First-principles data

Within GGA-PBEsol, Ta2NbB4 (space group Immm) is found to have a theoretical band gap E_g of 0.00 eV.
rhombohedral Al2Hf5C3 (space group R-3m) was studied in r²SCAN, where its formation enthalpy equals -0.91 eV/atom.
Within vdW-DF2, CrPt4CoP (space group P4/mmm) is found to have an average DOS within approximately ±0.2 eV of the Fermi level of 1.125 states/eV per atom, an electron spin polarization in an energy window around E_F of 34.14 % and a highest spin moment of any atom of 2.514 Bohr magnetons.
tetragonal Bi2Cu2YTe2O4 (space group I4/mmm) was studied in SG4, where its average DOS within approximately ±0.4 eV of the Fermi level equals 0.159 states/eV per atom.
Within r²SCAN, Al2TaNbO8 (space group P2) is found to have a photon energy at which the absorption coefficient reaches 10 μm⁻¹ of 4.246 eV, a R at 589 nm of 14.68 %, an index of refraction at 589 nm of 2.242, an imaginary refractive index (589 nm) of 0.000, an index of refraction at 193 nm of 1.938 and an imaginary refractive index (193 nm) of 1.223.
Within GGA-PBEsol, orthorhombic Sn2In4AgLiSr2 (space group Amm2) is found to have a V/N of 26.0 Å³ per atom.
Within HSE12s, tetragonal HfAg2MgSe4 (space group I-4) is found to have a softest optical mode frequency at q = 0 (negative if unstable) of 31.75 cm-1.
tetragonal YLiO2 (space group P4/nmm) (in the unit cell of LiBiO2) was studied in MGGAC, where its median optical transition energy equals 8.989 eV.
Within PET-MAD-S 1.6 (machine-learned potential), Mg2LaTaO6 (space group R-3) (at 7.5 GPa) is found to have a V/N of 12.3 Å³ per atom.
rhombohedral CuCo3VTa (space group R3m) was studied in r²SCAN, where its theoretical band gap E_g equals 0.00 eV.
Within rVV10, C28H22O2S4 (space group P21/c) (at 1.5 GPa) is found to have a directionally averaged hole effective mass (harmonic mean) of 1.335 m_0.
rhombohedral CsPbF3 (cesium lead trifluoride) (space group R3c) was studied in LAK, where its V/N equals 22.2 Å³ per atom. In the lab, it shows a volume of 21.84 Å³/atom (diffraction).
FeIr2Co (space group Pmmn) (+2% biaxial strain in the (001) plane, other dimensions held) was studied in PBEsol+DMFT, where its highest long-lived on-site d-electron moment in the paramagnetic (PM) phase equals 1.554 Bohr magnetons, its largest instantaneous d-shell magnetic moment equals 2.282 Bohr magnetons and its quasiparticle mass enhancement equals 2.443.
Within GGA-PBEsol, monoclinic PdCo2Fe2Ni2 (space group Pm) (ordering with Pm symmetry, 42% of pairs unlike) is found to have an average DOS within approximately ±0.4 eV of the Fermi level of 1.250 states/eV per atom, an electron spin polarization in an energy window around E_F of -48.83 %, a highest spin moment of any atom of 2.572 Bohr magnetons and an energy per atom referenced to the Pm-ordered phase with 46% unlike pairs of 4.562 meV per atom.
Ag8Ni (space group I4/mmm) (+3% biaxial strain in the (001) plane) was studied in r²SCAN, where its V/N equals 16.7 Å³ per atom.
Within OFR2, FePd2 (space group Pnma) is found to have an average DOS within approximately ±0.4 eV of the Fermi level of 0.781 states/eV per atom, an electron spin polarization in an energy window around E_F of -57.95 % and a highest spin moment of any atom of 3.191 Bohr magnetons.
rhombohedral Sr2TeI2 (space group R-3m) was studied in MACE-MPA-0+D3(BJ) (machine-learned potential), where its G_VRH equals 9.80 GPa, its polycrystalline Young's modulus (Hill) equals 25.48 GPa, its C11 equals 38.99 GPa, its C12 equals 12.32 GPa, its C13 equals 14.18 GPa and its C33 equals 31.44 GPa.
rhombohedral Cu4Zn2Ir (space group R3m) was studied in r²SCAN, where its average DOS within approximately ±0.2 eV of the Fermi level equals 0.417 states/eV per atom.
Within r2SCAN+D3(BJ), NbTe2 (space group P63/mmc) (+2% biaxial strain in the (0001) plane, other dimensions held) is found to have a mean NN distance of 2.811 angstrom, a d_min(Te–first shell) of 2.809 angstrom and a longest Te–X distance (X = first-shell neighbor) of 2.814 angstrom.
Within r²SCAN, trigonal YCa2O3 (space group P-3m1) is found to have a C33 of 238.9 GPa, a C44 of 95.61 GPa, a polycrystalline Poisson's ratio ν (Hill average) of 0.225, a polycrystalline longitudinal elastic wave velocity v_l of 7.543 km s⁻¹, a speed of sound (shear waves, polycrystal) of 4.496 km s⁻¹ and a Debye temperature from elastic wave velocities of 618.9 K.
Within r²SCAN, rhombohedral ordered Ba0.5Sr0.5SnH6 (space group R-3m) is found to have an electron band mass of 0.27 m_0.
monoclinic SrBaNH (space group Cm) (under biaxial strain of +2% in the (010) plane) was studied in HSE06@PBE, where its theoretical band gap E_g equals 2.81 eV.
tetragonal AlPt2Ti (space group P4/mmm) was studied in MACE-MPA-0 (machine-learned potential), where its formation enthalpy equals -0.98 eV/atom.
orthorhombic Cr2Ti2CN3 (space group Cmm2) (+1.5% [001] uniaxial strain) was studied in SCAN+rVV10, where its average DOS within approximately ±0.4 eV of the Fermi level equals 0.267 states/eV per atom and its highest spin moment of any atom equals 2.520 Bohr magnetons.